{"formula": "cubic Al3Zr", "xc": "SCAN", "mean density of states in a window of roughly ±0.2 eV centred on E_F [states/eV per atom]": 0.427}
{"formula": "NbSe2", "case": "sheet", "xc": "DFT-PBE", "mean density of states in a window of roughly ±0.2 eV centred on E_F [states/eV per atom]": 0.908, "average in-plane Young's modulus Y_2D [N/m]": 77.68}
{"formula": "Fe2SSe", "sg": "P-6m2, #187", "case": "at 4 GPa", "xc": "r2SCAN+SOC", "mean density of states in a window of roughly ±0.2 eV centred on E_F [states/eV per atom]": 0.838, "average v_F [10⁵ m/s]": 2.780}
{"formula": "MnRh", "sg": "Pm-3m, #221", "case": "-1% biaxial strain in the (001) plane", "xc": "DFT-PBEsol", "mean density of states in a window of roughly ±0.2 eV centred on E_F [states/eV per atom]": 0.779, "spin polarisation near the Fermi level [%]": 75.60, "largest local spin magnetic moment μ_spin [μ_B]": 3.365, "strain energy E_s [meV per atom]": 2.255, "average in-plane normal stress (+ tensile, − compressive) [GPa]": -2.594, "expt.": "unstrained MnRh (tetragonal CuAu (L1_0) type, P4/mmm): ordered moment 2.3 μB (for Mn, 77 K, neutron diffraction)"}
{"formula": "MnVZr", "sg": "Imma, #74", "xc": "LDA (VWN)", "mean density of states in a window of roughly ±0.2 eV centred on E_F [states/eV per atom]": 0.861}
{"formula": "SbTe4V", "sg": "P-6m2, #187", "xc": "DFT-r2SCAN", "mean density of states in a window of roughly ±0.2 eV centred on E_F [states/eV per atom]": 0.384, "spin polarisation near the Fermi level [%]": 22.24, "largest local spin magnetic moment μ_spin [μ_B]": 1.272}
{"formula": "NbPtTe4", "sg": "P2/m, #10", "case": "at 1.5 GPa", "xc": "PBE+D3(BJ)", "mean density of states in a window of roughly ±0.2 eV centred on E_F [states/eV per atom]": 0.647}
{"formula": "Ag2AlLi", "sg": "P4/mmm, #123", "case": "+0.5% biaxial strain in the (001) plane", "xc": "WC", "mean density of states in a window of roughly ±0.2 eV centred on E_F [states/eV per atom]": 0.255, "average v_F [10⁵ m/s]": 12.11}
{"formula": "Mg4N4V", "sg": "P-43m, #215", "case": "+2.4% biaxial strain in the (001) plane", "xc": "r2SCAN+rVV10", "mean density of states in a window of roughly ±0.2 eV centred on E_F [states/eV per atom]": 0.300, "spin polarisation near the Fermi level [%]": 100, "largest local spin magnetic moment μ_spin [μ_B]": 1.133}
{"formula": "hexagonal InNi2", "case": "at 4 GPa", "xc": "DFT-PBEsol", "remark": "doubtful", "mean density of states in a window of roughly ±0.2 eV centred on E_F [states/eV per atom]": 0.649}
{"formula": "CeLaZn4", "sg": "Imm2, #44", "case": "+1.5% biaxial strain in the (001) plane", "xc": "DFT-PBEsol", "remark": "doubtful", "mean density of states in a window of roughly ±0.2 eV centred on E_F [states/eV per atom]": 1.547, "spin polarisation near the Fermi level [%]": 36.30}
{"formula": "C5HfNb2Ta2", "sg": "Cm, #8", "xc": "DFT-PBEsol", "mean density of states in a window of roughly ±0.2 eV centred on E_F [states/eV per atom]": 0.311}
{"formula": "Hg4S3Se", "sg": "R-3m, #166", "case": "at 1.5 GPa", "xc": "PW91", "mean density of states in a window of roughly ±0.2 eV centred on E_F [states/eV per atom]": 0.382}
{"formula": "Ba2O6RuSn", "sg": "P4/mmm, #123", "xc": "DFT-PBEsol", "mean density of states in a window of roughly ±0.2 eV centred on E_F [states/eV per atom]": 0.418, "spin polarisation near the Fermi level [%]": 11.40, "largest local spin magnetic moment μ_spin [μ_B]": 0.467}
{"formula": "WVSi2", "sg": "Pmm2", "case": "+3.6% biaxial strain in the (010) plane", "xc": "r2SCAN+rVV10", "mean density of states in a window of roughly ±0.2 eV centred on E_F [states/eV per atom]": 0.513, "average v_F [10⁵ m/s]": 3.990, "strain energy E_s [meV per atom]": 15.63, "average in-plane normal stress (+ tensile, − compressive) [GPa]": 5.851}
{"formula": "HfTaSnS6", "sg": "P3m1", "case": "at 4 GPa", "xc": "DFT-PBE", "mean density of states in a window of roughly ±0.2 eV centred on E_F [states/eV per atom]": 0.246}
{"formula": "CuSn3", "sg": "C2/m, #12", "xc": "DFT-PBE", "mean density of states in a window of roughly ±0.2 eV centred on E_F [states/eV per atom]": 0.449}
{"formula": "C3Si6Sn", "sg": "Cm, #8", "case": "at 6 GPa", "xc": "DFT-PBE", "mean density of states in a window of roughly ±0.2 eV centred on E_F [states/eV per atom]": 0.205}
{"formula": "NbWCo4", "sg": "F-43m", "case": "+3% uniaxial strain along [001]", "xc": "AM05", "mean density of states in a window of roughly ±0.2 eV centred on E_F [states/eV per atom]": 1.713}
{"formula": "O6PbRu2Sr", "sg": "I-42m, #121", "xc": "r2SCAN+rVV10", "mean density of states in a window of roughly ±0.2 eV centred on E_F [states/eV per atom]": 0.279, "spin polarisation near the Fermi level [%]": -78.86, "largest local spin magnetic moment μ_spin [μ_B]": 1.127}
{"formula": "Ga2Se2Te", "sg": "R3m, #160", "xc": "optB88-vdW", "mean density of states in a window of roughly ±0.2 eV centred on E_F [states/eV per atom]": 0.322}
{"formula": "CHfInZr", "sg": "P-6m2, #187", "case": "on the lattice of ZrTiInC", "xc": "rev-vdW-DF2", "mean density of states in a window of roughly ±0.2 eV centred on E_F [states/eV per atom]": 0.272}
{"formula": "C3Si5", "sg": "Amm2, #38", "xc": "DFT-PBEsol", "mean density of states in a window of roughly ±0.2 eV centred on E_F [states/eV per atom]": 0.245}
{"formula": "rock-salt InSb", "xc": "DFT-PBE", "mean density of states in a window of roughly ±0.2 eV centred on E_F [states/eV per atom]": 0.673, "VRH shear modulus G [GPa]": 13.66, "isotropic Young's modulus in the Voigt–Reuss–Hill (VRH) scheme [GPa]": 37.38, "c11 [GPa]": 102.4, "c12 [GPa]": 19.62, "c44 [GPa]": 5.02, "expt.": "InSb (F-43m): shear modulus 22.1 GPa (isotropic average of measured elastic constants); InSb (zincblende, F-43m): Young's modulus 61.9 GPa (isotropic polycrystal average)"}
{"formula": "NiPtSi2", "sg": "Pmc21, #26", "case": "at 5 GPa", "xc": "optB86b-vdW", "mean density of states in a window of roughly ±0.2 eV centred on E_F [states/eV per atom]": 0.231}
{"formula": "C3GeSi3Sn", "sg": "Cm, #8", "case": "+1% biaxial strain in the (100) plane", "xc": "DFT-PBE", "mean density of states in a window of roughly ±0.2 eV centred on E_F [states/eV per atom]": 0.129, "strain energy E_s [meV per atom]": 2.708, "average in-plane normal stress (+ tensile, − compressive) [GPa]": 3.163}
{"formula": "SiTi", "sg": "I-4m2, #119", "xc": "MS2", "mean density of states in a window of roughly ±0.2 eV centred on E_F [states/eV per atom]": 0.346, "average v_F [10⁵ m/s]": 4.178}
{"formula": "RuNiAg", "sg": "Fmm2", "xc": "AM05", "mean density of states in a window of roughly ±0.2 eV centred on E_F [states/eV per atom]": 1.588, "average v_F [10⁵ m/s]": 2.353, "spin polarisation near the Fermi level [%]": -18.26, "largest local spin magnetic moment μ_spin [μ_B]": 0.531}
{"formula": "GeNiPdSi", "sg": "Pmc21, #26", "case": "+1% biaxial strain in the (001) plane", "xc": "DFT-PBE", "mean density of states in a window of roughly ±0.2 eV centred on E_F [states/eV per atom]": 0.301, "strain energy E_s [meV per atom]": 1.452, "average in-plane normal stress (+ tensile, − compressive) [GPa]": 1.406}
{"formula": "Cu2PS2Sc", "sg": "I4/mmm, #139", "case": "-2% uniaxial strain along [100]", "xc": "optB86b-vdW", "mean density of states in a window of roughly ±0.2 eV centred on E_F [states/eV per atom]": 0.722}
{"formula": "WC-type NW", "xc": "DFT (LDA)", "mean density of states in a window of roughly ±0.2 eV centred on E_F [states/eV per atom]": 0.476, "average v_F [10⁵ m/s]": 7.507}
{"formula": "ZrSe2", "case": "sheet, on the lattice of TiSe2", "xc": "DFT-PBEsol", "mean density of states in a window of roughly ±0.2 eV centred on E_F [states/eV per atom]": 0.288}